DFT results

Formula  Space group  System  experimental value  Theory  Volume per atom [Å^3/atom]
trigonal Se  P3121  -  volume 27.26 Å³/atom (diffraction)  MACE-MPA-0+D3(BJ) (machine-learned potential)  28.7
Cd3PbS4  Pm-3m  -  -  GGA-PBEsol  21.2
CrPO4  Cmcm  at a pressure of 15 GPa  CrPO4 (Imma) at ambient pressure: volume 11.74 Å³/atom (diffraction)  GGA-PBEsol  9.3
Na2CeN2  P-3m1  -  -  PET-OMat-S (machine-learned potential)  15.9
SiC  P-4m2  ε_biax = +0.5% in the (001) plane  unstrained SiC (R3m): volume 10.36 Å³/atom (diffraction)  GGA-PBEsol  10.5
MgPt5Pd2  I4/mmm  -  -  GGA-PBEsol  14.8
PrAg2Ga2  I4/mmm  -  -  BEEF-vdW  21.7
CTe2  P42/mnm  at 1.5 GPa  -  r2SCAN+D3(BJ)  31.8